DFT results

formula; symmetry; system; theory; remark; result; measured
titanium cobalt phosphide (Ti4CoP); I422, #97; -; DFT (PBEsol); -; bulk modulus 159 GPa; -
Hf3MoRu2; P4/mmm; -; PET-OMAD-S (machine-learned potential); -; bulk modulus 178 GPa; -
Ti-Ta-Nb compound TiTaNb6; Amm2, #38; -; DFT (PBEsol); -; volume 17.4 Å³ per atom; -
cadmium hafnium oxide (Cd2HfO4); C2/m, #12; +1.5% equibiaxial strain in (001); hybrid DFT (HSE06); -; "longest distance from O to its first shell of neighbours 2.251 Å; strain normal to the (001) plane -0.129 %"; -
TiAuZn; P4mm; -; PBEsol+SOC; -; net magnetic moment 0.10 μB per atom; -
strontium tin fluoride (SrSnF6); Fm-3m, #225; -; hybrid DFT (HSE06); -; theoretical smallest direct gap 8.103 eV; -
rubidium lanthanum chloride (Rb3LaCl6); R-3, #148; -; optPBE-vdW; -; formation energy -2.39 eV per atom; -
Mg-Sc-Pt compound Mg2ScPt3; P4/mmm, #123; -; MACE-MPA-0 (machine-learned potential); without LO-TO splitting; highest zone-center phonon frequency 328 cm⁻¹; -
La2AsTe; P4/mmm, #123; -; PET-OMAD-S (machine-learned potential); -; "elastic constant C44 3.12 GPa; Poisson's ratio (Hill average) 0.381; longitudinal speed of sound in a polycrystal 3.721 km/s; transverse speed of sound in a polycrystal 1.632 km/s; elastic Debye temperature 175.0 K"; -
HfZr5Rh4Cu2; I4mm; +1.5% biaxial strain in the (110) plane; r2SCAN+SOC; -; "density of states within about 0.4 eV of the Fermi level 0.812 states/eV per atom; energy relative to the unstrained cell 2.986 meV/atom; mean in-plane stress, positive in tension 1.747 GPa"; -
Al5C3N; P63mc; +2% biaxial strain in the (0001) plane; DFT (PBEsol); -; volume 11.7 Å³ per atom; unstrained Al5C3N (P63mc): volume = 11.22 Å³/atom (diffraction)
vanadium molybdenum aluminum carbide (V3Mo3Al2C4); P3m1, #156; -; DFT (LDA); -; density of states within about 0.4 eV of the Fermi level 0.654 states/eV per atom; -
lanthanum silver silicide (LaAgSi); I4_1md, #109; +1.2% equibiaxial strain in (001); DFT (PBEsol); -; "density of states within about 0.2 eV of the Fermi level 0.821 states/eV per atom; energy relative to the unstrained cell 2.438 meV/atom; mean in-plane stress, positive in tension 1.361 GPa"; -
Ta-Ru-Al compound TaRuAl; I4mm, #107; at the lattice parameters of MoRuAl; MS2; -; "density of states within about 0.2 eV of the Fermi level 0.620 states/eV per atom; mean Fermi velocity 3.181 10⁵ m/s"; -
NbTi3C2Si2; Pmm2, #25; -; r2SCAN+SOC; -; volume 13.8 Å³ per atom; -
alpha-Ge3N4; -; uniaxially strained by +2.4% along [11-20], zero transverse strain; DFT (r2SCAN); -; "mean distance to the nearest neighbour 1.843 Å; shortest distance from Ge to its first shell of neighbours 1.833 Å; longest distance from Ge to its first shell of neighbours 1.867 Å"; -
SrLaPSe; R3m, #160; +0.8% equibiaxial strain in (0001); revM06; -; theoretical band gap 2.97 eV; -
ScIrCu; Cmcm; -; DFT (r2SCAN); -; lowest optical phonon at the zone centre (negative if imaginary) 91.35 cm⁻¹; -
Mg3CdTe4; P-43m; -; hybrid DFT (HSE06); -; theoretical smallest direct gap 2.710 eV; Mg3CdTe4 (alloy, F-43m): band gap = 2.8 eV (film)
RuTeF; P3m1, #156; -; rVV10; without LO-TO splitting; highest zone-center phonon frequency 283 cm⁻¹; -
indium gallium aluminum nitride (In2Ga4AlN7); Imm2, #44; -; DFT (PBEsol); doubtful; "mean electronic relative permittivity 6.805; long-wavelength refractive index (mean over directions) 2.609"; -
Hf3Fe2Ni; P4/mmm; -; hybrid DFT (HSE06); -; volume 15.6 Å³ per atom; -
Pd-Cu-Sn compound PdCu2Sn4; R-3m, #166; -; DFT (r2SCAN); without LO-TO splitting; highest zone-center phonon frequency 192 cm⁻¹; -
Zr3SeTe5; P3m1, #156; +1.6% biaxial strain in (0001), no Poisson relaxation; rVV10; -; "density of states within about 0.2 eV of the Fermi level 0.279 states/eV per atom; energy relative to the unstrained cell 4.279 meV/atom; mean in-plane stress, positive in tension 1.435 GPa"; -